Calculations on Hg2 S1 Se3 Zn2 [Pm] with PBEsol yield an atomic volume of 25 Å^3/atom.

Calculations on Pd7 Sn1 [Fm-3m] with PBEsol yield an atomic volume of 15 Å^3/atom.

With rev-vdW-DF2, we obtain for Al4 S2 Se3 Te1 [Pm] an atomic volume of 23 Å^3/atom.

Calculations on Co4 Si1 V3 [Pmmm] with r2SCAN yield an atomic volume of 12 Å^3/atom.

With r2SCAN, we obtain for Ta6CrMo5 [Immm] an atomic volume of 16 Å^3/atom.

Calculations on Ir2Ni [P-3m1] (+1.5% biaxial strain in the (11-20) plane) with r2SCAN+rVV10 yield an atomic volume of 13 Å^3/atom.

With LDA, we obtain for Co1 Hf1 Si2 Ti1 [I-4m2] an atomic volume of 15 Å^3/atom.

With r2SCAN, we obtain for Fe4 Ni3 [I4/mmm] ([001] axis strained uniaxially by -3.6%) an atomic volume of 11 Å^3/atom.

Calculations on Cr1 F6 Hf1 [I4/mmm] (opposite spins on successive (001) layers) with PBEsol yield an atomic volume of 17 Å^3/atom.

With MS0, we obtain for A15 Nb3In (biaxially strained by +2% in the (001) plane) an atomic volume of 19 Å^3/atom. In experiments on unstrained Nb3In (Pm-3n), the volume is 18.64 Å³/atom (diffraction).

With r2SCAN, we obtain for BaPbSn2O6 [Amm2] (+1% biaxial strain in the (001) plane) an atomic volume of 14 Å^3/atom.

Calculations on Cl6 Cs1 Na1 Rb1 Y1 [F-43m] with MACE-MPA-0 (machine-learned potential) yield an atomic volume of 32 Å^3/atom.

With HSE06, we obtain for Ag3 Ni2 [I4/mmm] (remark: doubtful: the cell isn't fully relaxed) an atomic volume of 15 Å^3/atom.

Calculations on Co4 Ga4 Ta1 Ti3 [Pmm2] with PBEsol yield an atomic volume of 13 Å^3/atom.

With PET-OMat-S (machine-learned potential), we obtain for ε-cobalt [P4132] (biaxially strained by -3% in the (110) plane) an atomic volume of 11 Å^3/atom. In the lab, unstrained Co (Fm-3m) shows a volume of 11.13 Å³/atom (diffraction).

With r2SCAN, we obtain for Ba3Fe2CuO8 [Pmmm] an atomic volume of 13 Å^3/atom.

With MACE-MPA-0 (machine-learned potential), we obtain for Hf5 N8 Sc2 Zr1 [I4/mmm] an atomic volume of 12 Å^3/atom.

Calculations on C2 Cr2 Mo1 W1 [Pm] with HSE06 yield an atomic volume of 11 Å^3/atom.

With SevenNet-l3i5 (machine-learned potential), we obtain for Hf2CoPd3Ge3 [Amm2] (remark: doubtful: it relaxed to a cell whose proportions differ from the given one's by over 8%) an atomic volume of 16 Å^3/atom.

Calculations on HfZrSn2S8 [P2/m] with HSE06+D3 yield an atomic volume of 23 Å^3/atom.

Calculations on F3 O3 Te1 Tl3 [R3] with HSE06 yield an atomic volume of 20 Å^3/atom.

With PBEsol, we obtain for Al1 As1 P1 Sb1 [Cm] an atomic volume of 23 Å^3/atom.

Calculations on Ca3 Pd1 Pt2 Sr1 [R-3m] (R-3m ordering, 50% unlike pairs) with PBEsol yield an atomic volume of 24 Å^3/atom.

With MACE-MPA-0 (machine-learned potential), we obtain for Ni1 Pd4 Se1 [C2/m] an atomic volume of 15 Å^3/atom.